formula  space group  observed  theory  volume [Å³ per atom]
rhombohedral Cd1 S3 Se1 Zn3  R3m  -  PET-OMAD-S (machine-learned potential)  21
rhombohedral Ga1 In1 O6 Sc2  R3  -  GGA-PBEsol  11
monoclinic C3 Si1  Cc  -  LDA  7
tetragonal Fe1 Ni2 Pd1  I4/mmm  -  GGA-PBEsol  12
Y2In2GaN5  C2/m  -  GGA-PBEsol  13
Ga5As2Sb3  R3m  -  MACE-MPA-0 (machine-learned potential)  27
orthorhombic Ge1 Si4 Sn1  Imm2  -  GGA-PBE  23
monoclinic Al2 B1 Ga1 N2 P2  Pm  -  GGA-PBE  14
hexagonal In1 P3 Sb2  P-6m2  -  GGA-PBE  27
corundum-type Ti2O3  R-3c  volume = 10.53 Å³/atom (diffraction)  SevenNet-0 (machine-learned potential)  11
tetragonal Cu2 I1 N2 Sc1  I-4m2  -  SevenNet-l3i5 (machine-learned potential)  15
layered LiCoO2  -  volume = 8.04 Å³/atom (298 K, diffraction)  SevenNet-l3i5 (machine-learned potential)  8
MnP-type PdSi  -  volume = 14.65 Å³/atom (diffraction)  GGA-PBEsol  15
quartz-type GeO2  -  volume = 13.54 Å³/atom (298 K, diffraction)  GGA-PBE  14
tetragonal Cd2 S1 Se1  P4/mmm  -  GGA-PBEsol  21
monoclinic Ca1 Cl4 Mg1  C2/m  -  PET-MAD-S 1.6+D3(BJ) (machine-learned potential)  25
rhombohedral Cu2 Ga1 Sr1  R-3m  volume = 20.96 Å³/atom (diffraction)  PET-OMat-S (machine-learned potential)  21
orthorhombic O5 Ta2  Cmmm  O5 Ta2 (Pmmm): volume = 12.73 Å³/atom (diffraction)  MACE-MPA-0 (machine-learned potential)  14
tetragonal As2 Nb1 O10 Ta1  P4mm  -  GGA-PBE  13
orthorhombic Ge5 Si1  Imm2  -  MACE-MPA-0 (machine-learned potential)  23
monoclinic Br1 I1 K1 Li1  Cm  -  GGA-PBEsol  30
trigonal Al1 N2 Sc1  P3m1  -  MACE-MPA-0 (machine-learned potential)  12
rhombohedral C2 Nb1 Ta1  R-3m  -  PET-OMat-S (machine-learned potential)  11
monoclinic Cu3 In2 O6 Sc1  C2/m  -  LDA  13